{"compound": "GaP", "space_group": "R-3m", "system": "under biaxial strain of +1.2% in the (0001) plane", "method": "GFN1-xTB (tight binding)", "volume [Å³/atom]": 24.0, "expt.": "unstrained GaP (F-43m): volume = 20.24 Å³/atom (diffraction)"}